Compound, Space group, System, Functional, Remark, Calculated smallest valence-to-conduction band gap at the same k-point [eV], observed
GeSi5, P3m1, -0.75% biaxial strain in the (0001) plane, HSE06, -, 2.280, -
RbScO2, P63/mmc, +2% uniaxial strain along [1-100], MS0, -, 4.497, -
KNaZn2P2, P4mm, -, r2SCAN, -, 1.042, -
MgZn5Se6, P3m1, on the lattice of MgZn5S6, GW (G₀W₀@HSE06), -, 3.714, -
InGaSSe, P63mc, +2.25% shear strain between [1-100] and [0001], HISS, -, 2.010, -
H4PbNCl3, R3, -, DD-RSH-CAM, -, 4.782, -
K2SrSiO4, I-42m, -, SCAN, -, 4.048, -
AlB2P3, P3m1, -, HSE03, doubtful, 1.396, -
Ag2AlBS4, I-4, -0.75% biaxial strain in the (001) plane, HSE06, -, 3.447, -
B5N4P, I-4, -, SOGGA11-X, -, 6.912, -
SnO2 (tin dioxide), Cc, -, DD-RSH-CAM, -, 6.384, "SnO2 (rutile, P42/mnm): band gap = 3.8 eV (powder, UV-vis-NIR diffuse reflectance)"
MgInAlO4, R3m, "+3% uniaxial strain along [0001], other dimensions held", PBEsol0, -, 4.918, -
Ga4AlSb4As, Imm2, -, r2SCAN+SOC, -, 0.405, -
hexagonal LiO, P63/mmc, "+1.6% biaxial strain in the (10-10) plane, other dimensions held", HSE06, -, 4.117, "unstrained LiO (P63/mmc): optical gap = 3.0 eV (powder, 295 K, UV/Vis diffuse reflectance)"
ZnCd2C3N6, C2/m, -, HSE06, -, 3.732, -
RbHgScF6, P312, -1.2% uniaxial strain along [11-20], vdW-DF-C09, -, 3.676, -